{"formula": "Rb₁₁La₈Ta₁₂O₄₇(OH)", "sg": "P1, No. 1", "xc": "HSE06", "calculated energy band gap [eV]": 5.93}
{"formula": "MgNiInRhO6", "sg": "R3", "xc": "r2SCAN", "calculated energy band gap [eV]": 0.65}
{"formula": "Ba₃Cu₂Sc₂O₅Se₂", "sg": "I4/mmm, No. 139", "xc": "HSE06", "calculated energy band gap [eV]": 2.80, "experiment": "band gap = 3.05 eV (powder, diffuse reflectance)"}
{"formula": "CuInZr2S6", "sg": "P21/m", "xc": "HSE06", "calculated energy band gap [eV]": 1.53}
{"formula": "AcCoAl", "sg": "C2/m, No. 12", "xc": "r2SCAN", "calculated energy band gap [eV]": 0.00}
{"formula": "NiPdP4", "sg": "P-1", "xc": "r2SCAN+D4", "calculated energy band gap [eV]": 0.45}
{"formula": "Ti₇Sn₃O₂₀", "sg": "Cmmm, No. 65", "xc": "r2SCAN", "calculated energy band gap [eV]": 2.11}
{"formula": "Li2Cu2SiTe3Se", "sg": "Pnma", "xc": "HSE06 with spin-orbit coupling", "calculated energy band gap [eV]": 1.49}